First-principles data

With HSE12s, we obtain for NiAlO3 [R3c, no. 161] a computed band gap Eg of 0.00 eV. Calculations on ordered Ta1.5Nb0.5Mo [I4/mmm, no. 139] with LDA yield a computed band gap Eg of 0.00 eV. Calculations on Co2N [P4_2/mnm, no. 136] with PBEsol+DMFT yield a computed band gap Eg of 0.00 eV. Calculations on Zr4CoN5 [I4/m, no. 87] with HSE06 (remark: not the ground state) yield a computed band gap Eg of 0.00 eV. With HSE06, we obtain for ordered TaNiAl0.5In0.5 [P-4m2, no. 115] (on the lattice of Ta2Pt2AlIn) a computed band gap Eg of 0.29 eV. Calculations on BiLuSr2O6 [C2/m, no. 12] (-1.6% biaxial strain in the (010) plane) with HSE06 yield a computed band gap Eg of 3.89 eV. Calculations on D022 Pd3Nb with SOGGA yield a computed band gap Eg of 0.00 eV. Calculations on Co4MoNb5 [P4/mmm, no. 123] (-1.5% biaxial strain in the (001) plane) with TM yield a computed band gap Eg of 0.00 eV. Calculations on Ni2Rh3Ba [P6/mmm, no. 191] with HSE06 yield a computed band gap Eg of 0.00 eV. With EV93, we obtain for Nb2BaO6 [Pmma, no. 51] (+1.6% biaxial strain in the (010) plane, other dimensions held) a computed band gap Eg of 2.01 eV. Experiment gives unstrained Nb2BaO6 (C2221) a band gap of 3.84 eV (powder, diffuse reflectance). With PBEsol+SOC, we obtain for MnMg6As2 [P-62m, no. 189] (+0.75% uniaxial strain along [0001]) a computed band gap Eg of 0.00 eV. With HSE06, we obtain for Sc2S2Te [I4/mmm] a computed band gap Eg of 0.97 eV. With LDA, we obtain for GaPd5Zr [P4/mmm, no. 123] (+2% uniaxial strain along [001], other dimensions held) a computed band gap Eg of 0.00 eV. Calculations on TaNb2TiC4 [P2/m, no. 10] with TM yield a computed band gap Eg of 0.00 eV. Calculations on CsCdAlP2 [C2/m] with HSE06 yield a computed band gap Eg of 1.74 eV. With HSE06, we obtain for HfZrMo2Si2 [Pmn21] a computed band gap Eg of 0.00 eV. Calculations on Ga2NiCo2RhFe2 [P-4m2, no. 115] with HSE06 yield a computed band gap Eg of 0.00 eV. With PBEsol+DMFT, we obtain for Cu2CoSc3 [P4/mmm, no. 123] a computed band gap Eg of 0.00 eV. With PBEsol+D3(BJ), we obtain for ordered Cd0.125Mg0.875S0.75Se0.25 [P3m1, no. 156] a computed band gap Eg of 2.27 eV. With r2SCAN, we obtain for ordered Cs0.5Li0.5In2Bi [P3m1, no. 156] a computed band gap Eg of 0.00 eV. With PBEsol+SOC, we obtain for NiPdBa2Sb2 [P-6m2, no. 187] a computed band gap Eg of 0.00 eV. With M06-2X, we obtain for BiGaTe [Pnma, no. 62] a computed band gap Eg of 3.06 eV. Calculations on InB3P4 [Cm, no. 8] with HSE06 yield a computed band gap Eg of 0.00 eV. With r2SCAN+rVV10, we obtain for Ga5Sb3N7As [P3m1, no. 156] a computed band gap Eg of 0.00 eV.